PtPdV6Si4 (space group #6), -2% strain applied along the [010] axis by DFT (r2SCAN) → volume 13.4 Å^3/atom
MnGaAl (space group #131) by SevenNet-l3i5 (machine-learned potential) → volume 15.9 Å^3/atom
D023 MnPd3, (001) biaxial strain, ε = -4.5% by DFT-PBEsol → volume 13.9 Å^3/atom [measured: unstrained MnPd3 (I4/mmm): volume = 14.83 Å³/atom (diffraction)]
RuCo2NiAl4 (space group #123), (100) biaxial strain, ε = +1.2% by DFT (r2SCAN) (remark: doubtful) → volume 12.2 Å^3/atom
IrPt6Ag3 (space group #156) by DFT-PBEsol → volume 15.3 Å^3/atom
Fr3KBr4 (space group Cmmm), +3% uniaxial strain along [010] by hybrid DFT (HSE06) → volume 49.9 Å^3/atom
Al2Ga2N3As (space group P3m1) by PET-OMat-S (machine-learned potential) → volume 13.7 Å^3/atom
NpRh2Ge2 (space group #139), +1.5% strain applied along the [001] axis by DFT (LDA) → volume 16.7 Å^3/atom
Al4SiC4 (space group #186), under 4.5 GPa by DFT (r2SCAN) → volume 10.9 Å^3/atom [measured: Al4SiC4 (P63mc) at ambient pressure: volume = 11.20 Å³/atom (298 K, diffraction)]
ordered MgS0.2Se0.8 (space group #71) by MACE-MPA-0 (machine-learned potential) → volume 20.2 Å^3/atom
Ru3CuGa4 (space group #166), under 8 GPa by MACE-MPA-0 (machine-learned potential) → volume 13.3 Å^3/atom
BaIr2Tl5 (space group Immm), at 4.5 GPa by DFT (r2SCAN) → volume 24.4 Å^3/atom
MgB2GeO6 (space group #148), under 2 GPa by hybrid DFT (HSE06) → volume 8.6 Å^3/atom
CsCoS2 (space group #71), (100) biaxial strain, ε = -2.25% by PET-OMat-S (machine-learned potential) (remark: doubtful: it relaxed to a cell whose proportions differ from the given one's by over 8%) → volume 27.7 Å^3/atom
ScMnCl5 (space group #15) by DFT (r2SCAN) → volume 27.9 Å^3/atom
ZrMnPt2 (space group #47) by PET-OMat-S (machine-learned potential) (remark: not the ground state) → volume 16.0 Å^3/atom
GeC (space group #194), -2.4% strain applied along the [0001] axis by r²SCAN+rVV10 → volume 15.7 Å^3/atom
SrTaBiO6 (space group #149) by MACE-MPA-0 (machine-learned potential) → volume 15.9 Å^3/atom
LaPtAlO6 (space group #149), (10-10) biaxial strain, ε = -1% by BLYP → volume 13.6 Å^3/atom
Cs2RbTl3I6 (space group #12), (001) biaxial strain, ε = -1.2% by DFT-PBEsol → volume 46.4 Å^3/atom
FePd3 (space group #123) by hybrid DFT (HSE06) → volume 14.5 Å^3/atom
UFe4Al (space group #216) by rMS-RPBEl (remark: doubtful) → volume 13.6 Å^3/atom
Sc4As2PSe (space group #123) by DFT (LDA) → volume 18.8 Å^3/atom
MnAl2SnO6 (space group #146) by DFT-PBEsol → volume 10.0 Å^3/atom
IrRh5Al8 (space group #10) by DFT (r2SCAN) → volume 14.6 Å^3/atom
BeCu2SiSe4 (space group #38) by DFT (r2SCAN) → volume 19.8 Å^3/atom
Hf3Ti5Zn2 (space group Amm2) by DFT-PBEsol → volume 17.5 Å^3/atom
Fe3Co2Pt (space group P-3m1) by EAM (force field) → volume 11.5 Å^3/atom
InScAl2N4 (space group I-4m2) by MACE-MPA-0 (machine-learned potential) → volume 10.5 Å^3/atom
Li2MnCl4 (space group I-42m) by DFT-PBEsol → volume 23.4 Å^3/atom
CBr4 (space group C2/c), at 8 GPa by r²SCAN+D3(BJ)-ATM → volume 21.4 Å^3/atom
ordered Hf0.5Zr0.5CuGa (space group #187), P-6m2 ordering, 50% unlike pairs by DFT (r2SCAN) → volume 16.2 Å^3/atom